Simulation summary

crystal; space group; system; theory; remark; result; observed
alpha-nickel molybdate; -; +0.8% (001) biaxial strain; DFT (PBEsol); -; electron effective mass m* 1.73 m₀; -
tetragonal OsCaBa₂O₆; I4/m, no. 87; -; SCAN+rVV10; not the ground state; "mean density of states in a window of roughly ±0.2 eV centred on EF 0.437 states/eV per atom; spin polarization near EF 99.99 %; largest single-site spin moment (m_max) 1.378 μB"; -
cubic BiSrPbSbO₆; F-43m, no. 216; -; DFT (PBEsol); -; electron effective mass m* 0.32 m₀; -
MgMn2Al5; I4/mmm; -; DFT-LDA; -; calculated bandgap 0.00 eV; -
hexagonal Cd₃Ru₂Y; P6/mmm, no. 191; -; DFT (PBEsol); -; atomic volume 19.4 Å3/atom; -
monoclinic Sn₂Cd₃Se₃TeS; Cm, no. 8; with the lattice vectors of Cd₃Zn₂Se₃TeS; DFT (PBEsol); doubtful; electron effective mass m* 0.22 m₀; -
cubic PtIrTi₆; Pm-3, no. 200; -; DFT (PBEsol); -; formation energy -0.63 eV per atom; -
rhombohedral CuRbCs₄Sb₂; R-3m, no. 166; -; HSE06 hybrid DFT; -; calculated bandgap 1.19 eV; -
trigonal Hg₃Cd₅S₈; P3m1, no. 156; 38% unlike-species pairs, P3m1 ordering; BEEF-vdW; -; calculated bandgap 0.39 eV; -
monoclinic SnGe₂Te₃; P2₁/m, no. 11; -; r2SCAN+rVV10; -; average first-shell bond length around the Te site 2.902 angstrom; -
monoclinic C₉H₉ClO₃; P2₁, no. 4; 2 GPa; MACE-MPA-0+D3(BJ) (machine-learned potential); doubtful: it relaxed to a cell whose proportions differ from the given one's by over 8%; lowest optical phonon frequency at Γ (imaginary shown as negative) 35.63 cm^-1; -
calcite-type FeBO3; R-3c; -; r2SCAN meta-GGA; -; atomic volume 8.9 Å3/atom; volume = 8.95 Å³/atom (diffraction)
trigonal Pt₃VSe₆Te₂; P3m1, no. 156; uniaxially strained by -2% along [11-20]; rev-vdW-DF2; doubtful: the cells may differ in a second way, such as a distortion that only some of them made, so their differences needn't come from the stated change; mean density of states in a window of roughly ±0.4 eV centred on EF 0.472 states/eV per atom; -
rhombohedral Pb₂GeBr₆; R-3m, no. 166; -; r2SCAN+rVV10; without LO-TO splitting; maximum zone-center phonon frequency (no LO-TO splitting) 180 cm^-1; -
orthorhombic AuIr₂Lu₂YMg₃; Amm2, no. 38; -; r2SCAN meta-GGA; -; atomic volume 20.4 Å3/atom; -
orthorhombic aluminum niobate; P2₁2₁2, no. 18; -; DFT (PBEsol); -; electron effective mass m* 1.22 m₀; -